Computed values

We ran GFN1-xTB (tight binding) on PbGe7 [Pmm2, No. 25] and found that its volume is 26.1 Å³/atom.
When Ge6SSe2Te3 [C2/m] is calculated with DFT-PBEsol (remark: doubtful: the gap is so narrow that the bands may be inverted), the hole mass (harmonic mean over directions) is 0.041 m_e.
When ordered LiTa0.5Nb0.5O3 [R-3, No. 148] is calculated with AM05, the volume is 10.7 Å³/atom.
We ran DFT-r2SCAN on LaY3O6 [R3] and found that its hole mass (harmonic mean over directions) is 1.808 m_e.
When ordered Sn0.375Ge0.625 [Pm, No. 6] is calculated with DFT-HSE06, the theoretical band gap is 0.00 eV.
We ran SevenNet-0 (machine-learned potential) on Sr2RuNbO6 [C2/m] (-2% uniaxial strain along [010]) and found that its energy relative to the unstrained cell is 2.428 meV/atom and its uniaxial stress, positive in tension is -3.053 GPa.
When Fe2BaP2Cl2 [C2/m, No. 12] is calculated with DFT-PBEsol, the mean distance from the Cl site to its 2 nearest neighbours is 2.291 Å.
When Co3GdB2 [P6/mmm, No. 191] (+1.5% uniaxial strain along [0001]) is calculated with DFT-PBEsol, the lattice constant a is 4.949 Å, the lattice constant c is 3.010 Å, the density is 9.250 g/cm³, the mean distance to the nearest neighbour is 2.206 Å, the shortest distance from B to its first shell of neighbours is 2.075 Å and the longest distance from B to its first shell of neighbours is 2.075 Å. In the lab, unstrained Co3GdB2 (P6/mmm) shows a = 5.058, c = 3.02 Å (X-ray diffraction).
We ran SevenNet-0 (machine-learned potential) on Rb2PtC2 [P-3m1] and found that its volume is 26.8 Å³/atom. When it is measured, the volume is 26.08 Å³/atom (diffraction).
When alpha-PbO2-type tin dioxide [Pbcn, No. 60] (-2.25% uniaxial strain along [100], other dimensions held) is calculated with DFT-r2SCAN, the theoretical smallest direct gap is 2.342 eV. Measurements on SnO2 (Pbcn) find a band gap of 3.74 eV (film, optical transmission).
When MnCrPGe [Cm, No. 8] is calculated with DFT-PBEsol (remark: doubtful), the density of states within about 0.4 eV of the Fermi level is 0.745 states/eV per atom and the largest spin moment on one atom is 1.532 μB.
When Hg2STe [R3m] is calculated with RPBE, the volume is 32.9 Å³/atom.
When WVSi4 [Cmmm, No. 65] is calculated with rSCAN, the density of states within about 0.2 eV of the Fermi level is 0.310 states/eV per atom.
We ran r²SCAN+SOC on SnGeC3 [R3m] (remark: doubtful: it includes the strain energy of another functional's geometry) and found that its formation energy is 1.01 eV/atom.
We ran DFT-r2SCAN on TiAl2SrO6 [P4/mmm, No. 123] (on the lattice of SrFe2TiO6) and found that its theoretical band gap is 0.46 eV.
We ran DFT-PBEsol on Cd2SeTe [P-4m2] and found that its transverse speed of sound in a polycrystal is 1.590 km/s and its elastic Debye temperature is 169.3 K.